{"formula": "hexagonal In₂MgGeO₆", "sg": "P6̄m2", "case": "P = 2 GPa", "xc": "HSE06@PBE", "theoretical energy band gap [eV]": 1.5}
{"formula": "monoclinic NiTi₂HfSi₄", "sg": "Pm", "case": "P = 10 GPa", "xc": "GGA-PBEsol", "volume [A^3/atom]": 14}
{"formula": "monoclinic ZnInSiN₃", "sg": "Cc", "case": "(001)-plane biaxial strain: -1.2%", "xc": "MACE-MPA-0 (machine-learned potential)", "strain energy [meV atom⁻¹]": 3.673, "average of the two in-plane principal stresses (tension taken as positive) [GPa]": -4.127}
{"formula": "orthorhombic GaB₃N₃As", "sg": "Pmm2", "case": "fixed GaB₃N₃P cell", "xc": "PBE+D3(BJ)", "theoretical energy band gap [eV]": 0.4}
{"formula": "Mg3CdZn2Te6", "sg": "Pm", "xc": "SevenNet-0 (machine-learned potential)", "volume [A^3/atom]": 33}
{"formula": "rhombohedral Ge₂BiSb₃Se₈", "sg": "R3m", "xc": "DFT-LDA", "formation energy from the elements [eV/atom]": -0.3}
{"formula": "triclinic gallium tantalate (GaTaO₄)", "sg": "P1", "xc": "GGA-PBEsol", "remark": "doubtful: it includes the strain energy of another functional's geometry", "energy difference ΔE with respect to the P3121 ordered configuration [meV atom⁻¹]": -44.00}
{"formula": "B2 FeTi", "case": "(001)-plane biaxial strain: +3.6%", "xc": "r²SCAN", "volume [A^3/atom]": 13, "experiment": "unstrained FeTi (Pm-3m): volume 13.18 Å³/atom (diffraction)"}
{"formula": "orthorhombic NbPb₂AlO₆", "sg": "Pmm2", "xc": "GGA-PBE", "formation energy from the elements [eV/atom]": -2.1}
{"formula": "orthorhombic Ni₅Pt", "sg": "Pmmm", "case": "-3% uniaxial deformation along [001]", "xc": "DFT-LDA", "average DOS within approximately ±0.2 eV of the Fermi level [states/eV per atom]": 1.726, "DOS spin polarization near EF [%]": -71.40, "maximum site-projected spin moment [Bohr magnetons]": 0.687}
{"formula": "orthorhombic ordered Sn₀.₇₅Ge₀.₂₅O₂", "sg": "Pmmm", "case": "(001)-plane biaxial strain: -1%", "xc": "rigid-ion Morse (force field)", "volume [A^3/atom]": 11}
{"formula": "SnZrHf₂Se₈", "case": "sheet", "xc": "HSE", "remark": "doubtful: the step to a band edge, which was taken from another method's bands, may not hold here", "workfunction [eV]": 6.2}
{"formula": "trigonal Au₂CoFe₃", "sg": "P3m1", "xc": "SCAN", "average DOS within approximately ±0.2 eV of the Fermi level [states/eV per atom]": 0.893, "DOS spin polarization near EF [%]": -68.97, "maximum site-projected spin moment [Bohr magnetons]": 2.991}
{"formula": "tetragonal germanium dioxide", "case": "(001)-plane biaxial strain: +1%", "xc": "r²SCAN", "static relative permittivity": 14, "experiment": "unstrained GeO2 (P42/mnm): static permittivity 14.5 (single crystal, in the basal plane, infrared reflectance)"}
{"formula": "monoclinic WNbS₂Se₂", "sg": "Pm", "case": "-0.75% uniaxial deformation along [010]", "xc": "PBE+D3(BJ)", "d_max from S to its first coordination shell [Å]": 2.439, "mean transverse strain ε_trans [%]": 0.136}
{"formula": "hexagonal SbVC₂", "sg": "P6₃mc", "xc": "r²SCAN", "cell length a [Å]": 3.333, "cell length c [Å]": 11.56, "mass density [g/cm³]": 5.877, "⟨dNN⟩ [Å]": 2.036}
{"formula": "orthorhombic TaBiPb₂O₆", "sg": "Amm2", "xc": "GGA-PBE", "remark": "doubtful: it includes the strain energy of another functional's geometry", "formation energy from the elements [eV/atom]": -1.7}
{"formula": "hexagonal ReMoTe₄", "sg": "P6̄m2", "xc": "GGA-PBE", "average DOS within approximately ±0.2 eV of the Fermi level [states/eV per atom]": 0.561, "DOS spin polarization near EF [%]": 23.48, "maximum site-projected spin moment [Bohr magnetons]": 0.447}
{"formula": "rhombohedral TiBiO₃", "sg": "R3m", "xc": "r²SCAN", "average DOS within approximately ±0.2 eV of the Fermi level [states/eV per atom]": 0.600}
{"formula": "monoclinic NiPd₄Pt₃Si₈", "sg": "Pm", "case": "+1.5% uniaxial deformation along [100]", "xc": "WC", "average DOS within approximately ±0.4 eV of the Fermi level [states/eV per atom]": 0.255}
{"formula": "trigonal lutetium scandate (LuScO₃)", "sg": "P3m1", "xc": "GGA-PBEsol", "reciprocal of the direction-averaged inverse hole effective mass [mₑ]": 0.843}
{"formula": "orthorhombic yttrium niobate (YNbO₄)", "sg": "Cmmm", "case": "fixed BiNbO₄ cell", "xc": "HSE06@PBE", "theoretical direct band gap [eV]": 4.331, "experiment": "unstrained YNbO4 (monoclinic fergusonite, C2/c): band gap 4.56 eV (powder, 300 K, diffuse reflectance)"}
{"formula": "tetragonal B₂S₂Te", "sg": "I4₁md", "case": "-2.4% uniaxial deformation along [110]", "xc": "GGA-PBE", "mean transverse strain ε_trans [%]": 0.507}
{"formula": "hexagonal NbTa₂N₃", "sg": "P6̄2c", "xc": "PET-OMat-S (machine-learned potential)", "volume [A^3/atom]": 12}
{"formula": "tetragonal Al₆CuAg", "sg": "P4/mmm", "case": "(001)-plane biaxial strain: +0.8%", "xc": "EAM (force field)", "strain energy [meV atom⁻¹]": 0.727, "average of the two in-plane principal stresses (tension taken as positive) [GPa]": 0.882}
{"formula": "rhombohedral Al₄NPAs₂", "sg": "R3m", "xc": "r²SCAN", "remark": "doubtful: it includes the strain energy of another functional's geometry", "formation energy from the elements [eV/atom]": -0.6}
{"formula": "hexagonal TlSr₂AsI₂", "sg": "P6̄m2", "xc": "PET-MAD-S 1.6 (machine-learned potential)", "min. optical phonon freq. at Γ (imag. as negative) [cm⁻¹]": 33.64}
{"formula": "Ba3TiO5", "sg": "I4/mcm", "xc": "rigid-ion Morse (force field)", "volume [A^3/atom]": 18}
{"formula": "tetragonal ordered Sn₀.₁Si₀.₄Ge₀.₅", "sg": "I4̄m2", "case": "(001)-plane biaxial strain: +1.5%", "xc": "GFN1-xTB (tight binding)", "volume [A^3/atom]": 24}
{"formula": "orthorhombic TaTi", "sg": "Cmmm", "case": "-2.4% uniaxial deformation along [100]", "xc": "GGA-PBEsol", "average DOS within approximately ±0.2 eV of the Fermi level [states/eV per atom]": 1.767, "mean Fermi velocity ⟨vF⟩ [10⁵ m/s]": 3.530}
{"formula": "trigonal LuYLa₂O₆", "sg": "P3m1", "case": "+0.5% uniaxial deformation along [0001]", "xc": "MACE-MPA-0 (machine-learned potential)", "strain energy [meV atom⁻¹]": 0.122, "tension-positive uniaxial stress [GPa]": 0.525}
{"formula": "monoclinic Mo₅W", "sg": "P2/m", "xc": "EAM (force field)", "volume [A^3/atom]": 16}